Simulation summary

Formula, Symmetry, Case, measured, Functional, Remark, Result
alpha-cristobalite SiO2, "P41212, no. 92", (110) in-plane biaxial strain of -1%, "unstrained SiO2 (P42/mnm): optical gap = 8.75 eV (single crystal, 290 K, optical absorption threshold)", PBEsol, -, computed lowest direct band-gap energy E_dir 5.588 eV
ordered Mg0.5Hg0.5S, "Pmc21, no. 26", -, -, mBJ, -, electron effective mass m* 0.29 m_0
RuPt2Zn, "I-4m2, no. 119", -, -, PBEsol, -, intrinsic resistivity at 300 K 44.7 μΩ cm
Zn3Ge, "Pm-3m, no. 221", fixed Cu3Ge cell, -, vdW-DF3-opt2, -, DOS within ~0.2 eV of EF 0.275 states/eV per atom; average vF 13.86 10⁵ m/s
Y2ZnAlC, "P4/mmm, no. 123", -, -, vdW-DF2, -, formation enthalpy -0.42 eV/atom
Mg2Cu6B, Fm-3m, -, -, BEEF-vdW, -, formation enthalpy 0.02 eV/atom
Ti2MoNi, P4/mmm, -, -, rev-vdW-DF2, without LO-TO splitting, highest optical phonon frequency at Γ 307 cm-1
Zn2GeTe4, I-4, -, -, HSEsol, -, lowest q = 0 optical phonon frequency ν_opt (minus sign if imaginary) 57.09 cm-1